First-principles data

## rhombohedral PbGeCO (space group R3m, no. 160)
PBE results
atomic volume: 17 Å³/atom

## tetragonal Cd$_4$SnS$_3$Te$_2$ (space group I4mm, no. 107)
LAK results
electronic density of states near the Fermi level (within about 0.2 eV): 0.134 states/eV per atom

## orthorhombic ordered Ni$_2$Ge$_{0.5}$Si$_{0.5}$ (space group Pmmn, no. 59), -1.6% [010] uniaxial strain
PBE results
electronic density of states near the Fermi level (within about 0.4 eV): 0.543 states/eV per atom
strain energy: 2.452 meV per atom
applied uniaxial stress (σ > 0 for tension): -4.490 GPa

## cubic LuNi$_4$Sn (space group F$\bar{4}$3m, no. 216), under biaxial strain of +1% in the (001) plane
PBEsol results
atomic volume: 14 Å³/atom
measured: unstrained LuNi4Sn (F-43m): volume 14.18 Å³/atom (diffraction)

## tetragonal SrFe$_2$B$_2$O$_6$ (space group I4/mcm, no. 140)
r2SCAN results
highest spin moment of any atom: 3.660 μ_B

## monoclinic arsenic(III) sulfide (As$_2$S$_3$) (space group C2/m, no. 12)
r²SCAN+rVV10 results
remark: doubtful
hole conductivity effective mass (directional harmonic mean): 0.528 m_e

## monoclinic cadmium orthotellurate (Cd$_3$TeO$_6$) (space group P2$_1$/c, no. 14), under biaxial strain of +2% in the (001) plane
PBEsol results
hole conductivity effective mass (directional harmonic mean): 1.389 m_e
average in-plane normal stress (+ tensile, − compressive): 3.708 GPa

## orthorhombic Pt$_4$Ni$_2$Ge$_3$ (space group Amm2, no. 38), +0.5% [001] uniaxial strain
PET-OMat-S (machine-learned potential) results
remark: doubtful: it relaxed to a cell whose proportions differ from the given one's by over 8%
atomic volume: 15 Å³/atom

## orthorhombic W$_2$CoNi (space group Pmmm, no. 47)
r2SCAN results
remark: doubtful: it includes the strain energy of another functional's geometry
E$_{form}$: 0.2 eV/atom

## WMo2VSe8 (space group P-6m2)
PBE+D3(BJ) results
E$_{form}$: -0.7 eV/atom

## wurtzite cadmium telluride (space group P6$_3$mc, no. 186), under biaxial strain of +1% in the (0001) plane
revPBE results
electron effective mass: 0.06 m_e
measured: unstrained CdTe (phase not stated): electron mass 0.096 m_e (conduction band minimum at k=0)

## FePtGeSi (space group P21)
PBE results
remark: doubtful
D$_{calc}$: 10.68 g/cc
⟨d$_{NN}$⟩: 2.373 Å
cell length a: 4.651 Å
b-axis lattice constant: 4.671 Å
c: 5.051 Å
lattice angle β of the conventional cell: 94.59 °

## cubic Cd$_2$Mn$_2$O$_7$ (space group Fd$\bar{3}$m, no. 227)
PBE results
remark: doubtful: it includes the strain energy of another functional's geometry
E$_{form}$: -1.3 eV/atom

## cubic diniobium carbide (Nb$_2$C) (space group Fd$\bar{3}$m, no. 227)
PBEsol results
D$_{calc}$: 7.903 g/cc
⟨d$_{NN}$⟩: 2.168 Å
cell length a: 8.729 Å
average of the 3 shortest interatomic distances from the Nb site: 2.168 Å
measured: Nb2C (Fe2N type, P63/mmc): density 7800 kg/m³

## rhombohedral Li$_5$VNi$_4$O$_{10}$ (space group R$\bar{3}$m, no. 166)
PBE+U results
E$_{form}$: -1.7 eV/atom

## NiAs-type chromium monotelluride (space group P6$_3$/mmc, no. 194), under biaxial strain of +1% in the (0001) plane
PET-OMat-S (machine-learned potential) results
remark: not the ground state
atomic volume: 24 Å³/atom
measured: unstrained CrTe (P63/mmc): volume 21.31 Å³/atom (diffraction)

## tetragonal CaSnZr$_2$Se$_6$ (space group P4/mmm, no. 123)
SevenNet-l3i5 (machine-learned potential) results
E$_{form}$: -0.9 eV/atom

## rhombohedral HfLiTeSe (space group R3m, no. 160), external pressure of 8 GPa
revTPSS results
electronic density of states near the Fermi level (within about 0.2 eV): 0.368 states/eV per atom
⟨v$_F$⟩: 5.668 10⁵ m/s

## zinc aluminate spinel, under biaxial strain of -1.2% in the (001) plane
PBEsol results
atomic volume: 9 Å³/atom
measured: unstrained ZnAl2O4 (Fd-3m): volume 9.44 Å³/atom (diffraction)

## monoclinic ordered Sc$_{0.8}$In$_{0.2}$N (space group C2/m, no. 12), under biaxial strain of +0.8% in the (001) plane
PET-MAD-S 1.6 (machine-learned potential) results
strain energy: 1.855 meV per atom
average in-plane normal stress (+ tensile, − compressive): 3.144 GPa

## cubic cesium chloride (CsCl) (space group F$\bar{4}$3m, no. 216)
GW (G₀W₀@PBE) results
calculated VBM–CBM gap: 7.2 eV
measured: CsCl (Pm-3m): band gap 8.4 eV (approximate, exciton absorption not clearly separated, optical absorption)

## tetragonal Sr$_3$HfSnO$_7$ (space group I4mm, no. 107)
MACE-MPA-0 (machine-learned potential) results
E$_{form}$: -2.9 eV/atom

## Mg4SSeTe2 (space group P-42m), -0.5% biaxial strain in the (001) plane
SCAN results
atomic volume: 28 Å³/atom

## rhombohedral B$_2$Al$_3$P$_4$As (space group R3m, no. 160)
PET-MAD-S 1.6 (machine-learned potential) results
G$_H$: 63.09 GPa
Young's modulus (Voigt–Reuss–Hill average): 154.6 GPa
elastic constant C$_{11}$: 168.6 GPa
elastic constant C$_{12}$: 43.22 GPa
elastic constant C$_{13}$: 47.50 GPa
elastic constant C$_{33}$: 242.1 GPa